First-principles data

Experimentally, YB2 (P6/mmm) has a volume of 11.98 Å³/atom (diffraction). Calculations on AlB2-type YB2 [P6/mmm] with PBEsol yield a mean atomic volume of 11.8 Å³ per atom.